Computed values

At the HSEsol level, cubic perovskite TiBaO3 (relaxed at 4 GPa from Pm-3m) shows a calculated band gap of 3.23 eV. Measurements on TiBaO3 (Pm-3m) at ambient pressure find a band gap of 3.41 eV (thermal gap from high-temperature equilibrium conductivity (above 600 C), conductivity minimum vs PO2).
According to PBEsol, GaInAs2 (space group No. 156) has a lowest optical phonon at the zone centre (negative if imaginary) of 35.25 cm⁻¹.
At the r2SCAN level, Pt3Zn2La (space group No. 65) shows a calculated band gap of 0.00 eV.
According to PBEsol, AlPdLi2 (space group No. 216) has a density of 4.399 g/cm³, a mean distance to the nearest neighbour of 2.623 Å, a lattice constant a of 6.059 Å and a mean distance from the Pd site to its 8 nearest neighbours of 2.623 Å. When AlPdLi2 (F-43m) is measured, a = 6.033 Å (diffraction).
At the PBEsol level, TaN (space group I41md) (+1% biaxial strain in the (001) plane) shows a volume of 10.8 Å³/atom. In the lab, unstrained TaN (P6/mmm) shows a volume of 11.28 Å³/atom (diffraction).
According to Stillinger-Weber (force field), Zn2SSe (space group No. 156) ((0001) plane strained biaxially by -1.2%) has an energy relative to the unstrained cell of 2.673 meV/atom and a mean in-plane stress, positive in tension of -1.712 GPa.
At the PBE level, In2CO (space group No. 187) shows a density of states within about 0.2 eV of the Fermi level of 0.134 states/eV per atom.
At the vdW-DF level, Zn3CdS3Se (space group No. 156) shows an electron effective mass of 0.13 m_e.
At the PET-OMat-S (machine-learned potential) level, PdIrSi2 (space group No. 26) shows a lowest optical phonon at the zone centre (negative if imaginary) of 81.41 cm⁻¹.
At the LDA level, Pd (space group No. 225) shows a density of states within about 0.2 eV of the Fermi level of 2.065 states/eV per atom, a mean Fermi velocity of 3.083 10⁵ m/s, a shear modulus (Hill average) of 56.55 GPa, a Young's modulus (Hill average) of 156.7 GPa, an elastic constant C11 of 273.0 GPa and an elastic constant C12 of 205.5 GPa. In experiments on it, the shear modulus is 44.1 GPa (polycrystal, 293 K), the Young's modulus is 117 GPa (cold worked), the C11 is 227.1 GPa (cubic, single crystal) and the C12 is 177.1 GPa (single crystal, 293 K, ultrasonic).
At the PBE level, VHfSiGe (space group No. 25) shows a volume of 16.0 Å³/atom.
According to WC, GaAgCs2Cl6 (space group No. 123) (remark: doubtful: it includes the strain energy of another functional's geometry) has a formation energy of -1.38 eV/atom.